First-principles data

Q: What does r2SCAN+D3(BJ) give for Pt3Se2Te4 (#12) (C2/m order with 50% unlike pairs)?
A: The N(E) within ~0.2 eV of E_F is 0.255 states/eV per atom and the total energy with respect to the Cm-ordered phase is 0.456 meV per atom.

In experiments on PrCrO3 (Pnma), a = 5.444, b = 5.476, c = 7.7 Å (orthorhombic perovskite, 10 K, Pbnm setting, neutron powder diffraction, on the paper's own axes).
Task: estimate the PBE+U result for perovskite praseodymium chromite.
Answer: unit-cell edge length a 5.619 angstrom, lattice parameter b 7.841 angstrom and unit-cell parameter c 5.509 angstrom

Q: What does PBE give for Pd5InP (P4/mmm)?
A: The N(E) within ~0.2 eV of E_F is 0.164 states/eV per atom.

Task: estimate the PBE result for VN (vanadium nitride) (#194).
Answer: N(E) within ~0.2 eV of E_F 0.397 states/eV per atom, mean magnitude of the group velocity on the Fermi surface 2.663 10⁵ m/s and ΔE relative to the WC-type structure 104.1 meV per atom

Task: estimate the r²SCAN result for AgPd2CrO4 (#15).
Answer: largest local spin magnetic moment μ_spin 1.540 Bohr magnetons

Q: What does PBE give for Pb2NbHfO6 (#123)?
A: The ΔE_f is -2.21 eV/atom.

Q: What does PBE+U give for Sr2MnS3O9 (#2)?
A: The ΔE_f is -2.35 eV/atom.

Q: What does PBEsol give for In2Sc3N5 (Immm)?
A: The calculated bandgap is 1.06 eV.

Task: estimate the MACE-MPA-0 (machine-learned potential) result for CoPtPd2Si4 (Pm) (+1.5% uniaxial strain along [001], other dimensions held).
Answer: strain energy E_s 2.471 meV per atom and uniaxial stress σ (positive in tension) 3.681 GPa

Q: What does EAM (force field) give for Fe2Mo (#194)?
A: The volume is 13.1 Å^3/atom.

Task: estimate the HSE06@PBE result for Mg2CdZnO4 (P3m1) (+1% biaxial strain in the (11-20) plane).
Answer: calculated bandgap 2.37 eV

Q: What does PBEsol give for ZrTiN2O (#8) (+1.6% uniaxial strain along [100])?
A: The strain energy E_s is 1.385 meV per atom and the uniaxial stress σ (positive in tension) is 2.730 GPa.

Task: estimate the PBE result for CdGeTi2O6 (#146).
Answer: volume 12.5 Å^3/atom

Task: estimate the LDA result for P2TeO8 (#58) (started as P21/c) (remark: doubtful: it includes the strain energy of another functional's geometry).
Answer: ΔE (vs. Pnnm phase) -0.07 meV per atom

Q: What does PBE give for ReSSe (#164) (+1% biaxial strain in the (0001) plane)?
A: The N(E) within ~0.2 eV of E_F is 0.842 states/eV per atom.

In the lab, unstrained PbF2 (Fm-3m) shows a volume of 18.02 Å³/atom (diffraction).
Task: estimate the PBEsol result for β-lead fluoride (-1.5% biaxial strain in the (111) plane).
Answer: volume 16.8 Å^3/atom

Task: estimate the PBEsol result for ZrNbN2 (#187) (+1% biaxial strain in the (0001) plane, other dimensions held).
Answer: wavenumber of the lowest-lying optical phonon at the Brillouin zone centre (negative if imaginary) 155.7 cm^-1

Q: What does revPBE give for Hf2ZrTiS8 (#111)?
A: The ΔE_f is -1.23 eV/atom.

Q: What does r²SCAN give for an isolated sheet of Sn2PtS3Se3 (remark: doubtful)?
A: The valence band maximum below the vacuum level is 5.96 eV.

When unstrained Li2CO3 (C2/c) is measured, the optical gap is 7.5 eV (roughly, between 7.1 and 7.6 eV by the onset's assumed shape, at 295 K, by reflection electron energy loss spectroscopy).
Task: estimate the PBE+D4 result for zabuyelite (lithium carbonate) (-1.5% biaxial strain in the (100) plane).
Answer: calculated bandgap 4.99 eV

Experimentally, GaP (F-43m) has a volume of 20.24 Å³/atom (diffraction).
Task: estimate the SevenNet-0 (machine-learned potential) result for GaP (gallium phosphide) (#166).
Answer: volume 21.1 Å^3/atom

Q: What does PBEsol give for Cs2Ni3P2I2 (Fmm2) (-0.5% biaxial strain in the (100) plane)?
A: The volume is 28.3 Å^3/atom.

Task: estimate the PBEsol+D3(BJ) result for CuGaAsCl (#160) (remark: doubtful).
Answer: N(E) within ~0.2 eV of E_F 0.439 states/eV per atom

Q: What does LDA give for Ge3Si3N8 (Cc) (at 20 GPa)?
A: The calculated bandgap is 4.19 eV.